Computed values

We ran DFT-r2SCAN on the (110) facet of Li₆MgI₈ (space group Fm-3m, cubic) and found that its surface formation energy is 0.18 J/m².

When La₃As₄ (space group P-1, triclinic) is calculated with r2SCAN+rVV10, the total magnetic moment per atom is 0.00 Bohr magnetons per atom.

We ran DFT-r2SCAN on Cu₅InO₄ (space group I222, orthorhombic) and found that its formation energy is -0.73 eV atom⁻¹.

We ran DFT-HSE06 on K2BaSnTe4 (space group I-42m) and found that its calculated band gap is 1.56 eV.

We ran r2SCAN+U+rVV10 on SnMo₂O₆ (space group C2/c, monoclinic) and found that its V/N is 12.4 Å³ per atom.

We ran DFT-HSE06 on B₃N₃I₂ (space group Pc, monoclinic) and found that its calculated smallest valence-to-conduction band separation at the same k-point is 1.59 eV.

When Sc₆Ni₁₂Cu₆Ga₁₄Ge (space group Pmm2, orthorhombic) is calculated with DFT-r2SCAN, the total magnetic moment per atom is 0.00 Bohr magnetons per atom.

When MnRu₄AlB₂ (space group P-6m2, hexagonal) is calculated with DFT-r2SCAN, the total magnetic moment per atom is 0.00 Bohr magnetons per atom.

Experimentally, VPd2 (Immm) has a volume of 14.18 Å³/atom (diffraction). We ran DFT-r2SCAN on VPd₂ (space group Pnma, orthorhombic) and found that its V/N is 14.6 Å³ per atom.

When Ba₂Nb₂O₅ (space group I4/mmm, tetragonal) is calculated with DFT-r2SCAN, the crystallographic density D_x is 6.46 g/cm³, the energy relative to competing phases is 43 meV/atom, the cohesive energy of the solid is 6.33 eV atom⁻¹ and the DOS(E_F) is 0.25 per eV per atom.

We ran r2SCAN+DMFT at 600 K with a fixed double counting, paramagnetic on Cr₂Mn₃H₅ (space group P-3m1, trigonal) (double counting: fixed, bands: r2scan, kelvin: 600) and found that its largest DMFT instantaneous on-site magnetic moment (z component) is 2.69 Bohr magnetons.

When CoRh₃Bi₈ (space group P1, triclinic) is calculated with r2SCAN+rVV10, the crystallographic density D_x is 11.79 g/cm³, the energy relative to competing phases is 52 meV/atom, the cohesive energy of the solid is 3.69 eV atom⁻¹ and the DOS(E_F) is 0.20 per eV per atom.

When RbTiTe₂ (space group C2/m, monoclinic) is calculated with DFT-r2SCAN, the formation energy is -1.06 eV atom⁻¹.

We ran PBEsol+DMFT at 600 K, paramagnetic on Ba₅Ru₂O₉(O₂) (space group C2/c, monoclinic) and found that its largest DMFT instantaneous on-site magnetic moment (z component) is 2.60 Bohr magnetons, its max. long-lived local moment m_z (DMFT, PM phase) is 2.26 Bohr magnetons and its paramagnetic DFT+DMFT gap is 0.7 eV.

When SmAlSF₄ (space group Cmcm, orthorhombic) is calculated with r2SCAN+rVV10, the V/N is 14.1 Å³ per atom.

When Cu₂MgGeTe₄ (space group I-42m, tetragonal) is calculated with r2SCAN+rVV10, the crystallographic density D_x is 5.44 g/cm³, the energy relative to competing phases is 31 meV/atom and the cohesive energy of the solid is 3.33 eV atom⁻¹.

We ran DFT-r2SCAN on NaLaMgWO₆ (space group P2₁, monoclinic) and found that its bulk elastic modulus is 136 GPa.

Experimentally, As (R-3m) has a cohesive energy of 2.96 eV per atom (experimental). Experimentally, As (rhombohedral, R-3m) has a density of 5780 kg/m³. When As (space group P-3m1) is calculated with r2SCAN+rVV10, the crystallographic density D_x is 4.94 g/cm³, the energy relative to competing phases is 8 meV/atom, the cohesive energy of the solid is 3.05 eV atom⁻¹ and the DOS(E_F) is 0.11 per eV per atom.

We ran r2SCAN+U on Be2V(PO4)2 (space group P21/c) and found that its V/N is 10.4 Å³ per atom.

When Ba₆In₄NHOF₂₄ (space group P1, triclinic) is calculated with DFT-r2SCAN, the V/N is 14.6 Å³ per atom.

When InZrTaN4 (space group Imma) is calculated with DFT-r2SCAN, the V/N is 13.2 Å³ per atom.

We ran DFT-r2SCAN on the (0001) facet of Sc₂O₃ (space group R-3c, rhombohedral) and found that its surface formation energy is 1.72 J/m².

In the lab, Co3O2(BO3) (Pbam) shows a volume of 9.47 Å³/atom (diffraction). We ran r2SCAN+U on Co₃O₂(BO₃) ludwigite and found that its V/N is 9.2 Å³ per atom.

We ran r2SCAN+rVV10 on TiO(NO₃)₂ (space group I-4, tetragonal) and found that its formation energy is -1.14 eV atom⁻¹.